Al₂CoNi₂, (101̄1)-oriented film, approximately 9 Å thick, indexed in the ordered unit cell, with In on the outermost Al sites | hybrid DFT (HSE06) (remark: doubtful) | spin polarization near the Fermi level -15.14 % | highest spin magnetic moment among all atomic sites 1.642 Bohr magnetons
tetragonal Ga₂SSi (No. 122), (110) surface plane, 5.9 Å thin film | HISS | computed smallest direct gap 0.991 eV
tetragonal BaGa₄Zn₃ (No. 123), Vac_Ga[0] center, 32-atom cell, μ_i = μ_i(pure element) | r²SCAN+SOC (remark: doubtful: it includes the strain energy of another functional's geometry) | formation enthalpy 1.3 eV
tetragonal Fe₂Ge₂Y (No. 139) | hybrid DFT (HSE06) | computed bandgap 0.0 eV; vs measured: band gap 0 eV (a metal, no gap)
monoclinic Pb₃S₅Zn₂ (No. 8), Sb_S center (site 3 of 5), 1/15 substitution | HLE17 (remark: doubtful: the moment doesn't fit the electron count, so bands are partly filled on this k-mesh) | total spin moment per cell 0.556 Bohr magnetons | highest spin magnetic moment among all atomic sites 0.103 Bohr magnetons
rhombohedral Al₄IrNiRu₂ (No. 166), Vac_Ir[0] center, 32-atom simulation cell | DFT (r2SCAN) | N(E) within ~0.4 eV of E_F 0.213 states/eV per atom
rhombohedral LaSSeY (No. 160), Vac_S[0] center, 28-atom simulation cell | DFT (r2SCAN) | N(E) within ~0.4 eV of E_F 0.506 states/eV per atom
monoclinic AlLaNi (No. 14), Cd_Al center, 1/8 substitution | r²SCAN+SOC | N(E) within ~0.4 eV of E_F 0.564 states/eV per atom